Q: What does DFT-r2SCAN give for the (001) facet of MgHf₃B₈ in Pmmm, no. 47?
A: The surface energy is 2.90 J/m².

Q: What does r2SCAN's bands fitted to HSE06's (with spin-orbit coupling) give for AgCuB₂Se₄ in P222₁, no. 17 (temperature: 900, bands: hse06, carriers: electrons, doping: 19)?
A: The band gap of the bands used, in HSE06 with spin-orbit coupling is 2.41 eV.

Q: What does strained cells' stresses (r2SCAN+rVV10) give for Ca₃AlSb₃ in Pnma, no. 62?
A: The longitudinal modulus, as AMSET was given it is 80 GPa.

Task: estimate the DFT-r2SCAN result for BaGa₃AlThN₆ in P1, no. 1.
Answer: electronic permittivity 6.13, lowest optical vibration at Γ 73 cm⁻¹, highest vibration at Γ, with the longitudinal shift 825 cm⁻¹ and mean frequency of the polar vibrations 177 cm⁻¹

Q: What does DFT-r2SCAN give for NiGeTe in Pbca, no. 61?
A: The shear modulus is 57 GPa and the Young's modulus is 142 GPa.

Task: estimate the r2SCAN+rVV10 result for CuCdPtTiO₆ in P222₁, no. 17.
Answer: density 7.69 g/cm³, energy above competing phases 22 meV/atom and cohesive energy 5.02 eV/atom

Measurements on BN (phase not stated) find a Young's modulus of 83 GPa (ceramic, hot-pressed, 5% porosity). Measurements on BN (zincblende, F-43m) find a shear modulus of 399 GPa (single crystal, Brillouin scattering).
Q: What does DFT-r2SCAN give for BN (boron nitride) in P6₃mc, no. 186?
A: The shear modulus is 73 GPa and the Young's modulus is 193 GPa.

Q: What does Boltzmann equation in the hybrid HSE06 give for PrVO₄ (praseodymium orthovanadate) in P2₁/c, no. 14 (temperature: 300)?
A: The mean lattice thermal conductivity in HSE06 at 300 K is 2.1 W/(m K), the lattice thermal conductivity in its worst direction at 300 K by the Boltzmann equation in HSE06 is 1.85 W/(m K), the ratio of the best direction's lattice thermal conductivity to the worst's at 300 K by the Boltzmann equation in HSE06 is 1.23, the mean width of the phonons, as a share of their frequency, in HSE06 at 300 K is 3.2 % and the share of the lattice thermal conductivity that is tunnelling between modes at 300 K by the Boltzmann equation in HSE06 is 20.84 %.

Task: estimate the a calculation of effective masses (r2SCAN on HSE06's structure, without spin-orbit coupling) result for LiAg₂PO₄ in Pmn2₁, no. 31.
Answer: holes' distance to the next band at their edge 0.05 eV

When LiAlO2 (phase not stated) is measured, the formation enthalpy is -3.0799 eV/atom (298 K).
Q: What does DFT-r2SCAN give for LiAlO₂ (lithium metaaluminate) in R3̄m, no. 166?
A: The energy of formation is -2.73 eV per atom.

Q: What does DFT-r2SCAN give for CaGaC₃ in P6₃/mmc, no. 194?
A: The density is 3.49 g/cm³, the energy above competing phases is -16 meV/atom, the cohesive energy is 5.84 eV/atom and the states at Fermi level is 0.19 per eV per atom.

Task: estimate the DFT-HSE06 result for Ca₅IBr₄F₅ in P4/n, no. 85.
Answer: computed band gap 6.17 eV

Q: What does r2SCAN+U give for CuBe₄O₅ in P4̄m2, no. 115?
A: The lowest optical vibration is 23 cm⁻¹.

Task: estimate the DFT-r2SCAN result for Sr₃Mg₂CdZn₃Sb₆ in Pnma, no. 62.
Answer: bulk modulus 44 GPa

Q: What does DFT-r2SCAN give for the (101) facet of SrCu₂Si₂ in I4/mmm, no. 139?
A: The work function is 2.30 eV.

Q: What does HSEsol, of the electrons alone, at long wavelengths give for BeAl₃As₃Se in Pmn2₁, no. 31?
A: The birefringence is 0.055 and the refractive index is 2.769.